At the r²SCAN level, CrTe3 [P21/c] (remark: the magnetic order is undecided) shows a net magnetic moment μ of 0.75 μB/atom.
According to r²SCAN, Al₃PtSc₃Si₂ [P-62m] has a shear elastic modulus of 80 GPa and an elastic modulus of 197 GPa.
According to diffusion Monte Carlo on cohesion (with LDA's fixed nodes, against r²SCAN+rVV10), AlNaO₈S₂ [C2/m] has a DMC correction to the cohesive energy of -0.17 eV atom⁻¹.
According to r²SCAN+rVV10, β-ClNZr has an E_f of -2.19 eV atom⁻¹.
At the GGA-PBEsol level, rock salt PTh shows a bulk modulus of 122 GPa. In experiments on it, the bulk modulus is 137 GPa.
At the AMSET (on r²SCAN's bands) level, Cs₂Pt₃Se₄ [Fmmm] shows an electron mobility (μ_e) of the cell's absorber of 7.7 cm2/V·s and a hole mobility μ_p in the solar cell of 5.4 cm2/V·s.
According to r²SCAN, the (1 1 3) face of TiW₇ [P4/mmm] has a surface energy σ of 3.68 J m⁻².
At the r²SCAN level, C14 Co₂Mg shows a bulk modulus of 123 GPa.
At the r²SCAN level, La₃O₆Zn [Cmc2₁] shows a maximum local magnetic moment of 0.46 μ_B, a saturation magnetic polarisation J_s of 0.07 T, an unsigned degree of spin polarisation at E_F of 96 % and an energy advantage of parallel spin alignment over the best alternative arrangement of 4 meV per magnetic atom.
At the r²SCAN level, NbNi₃ [Pmmn] shows an average volume per atom of 12.0 A^3/atom. In experiments on it, the volume is 12.32 Å³/atom (diffraction).
At the HSE06 level, Ba8Sb4O17 [Cm] shows a calculated minimum direct band gap of 3.28 eV.
According to r²SCAN, Fe4Pt [I4/mmm] has a maximum local magnetic moment of 3.16 μ_B, a saturation magnetic polarisation J_s of 2.23 T, an unsigned degree of spin polarisation at E_F of 61 % and an energy advantage of parallel spin alignment over the best alternative arrangement of 9 meV per magnetic atom.